Comparing methods with experiment: volume

LiC6H4O3N·H2O (P21/c): experiment: 9.57 Å³/atom (130 K, diffraction) | calculated: r²SCAN+D4 9.38 Å³/atom; r²SCAN+rVV10 9.26 Å³/atom
Pr6N3S4Cl (Pnma): experiment: 22.11 Å³/atom (293 K, diffraction) | calculated: r2SCAN 23.15 Å³/atom
CrB-type NdPt: experiment: 23.51 Å³/atom (diffraction) | calculated: MACE-MPA-0 (machine-learned potential) 24.47 Å³/atom; r2SCAN 24.05 Å³/atom; PBEsol 22.88 Å³/atom; PBE 24.47 Å³/atom
C14 Laves phase DyMg2: experiment: 25.53 Å³/atom (diffraction) | calculated: PBE 25.89 Å³/atom; r2SCAN 25.75 Å³/atom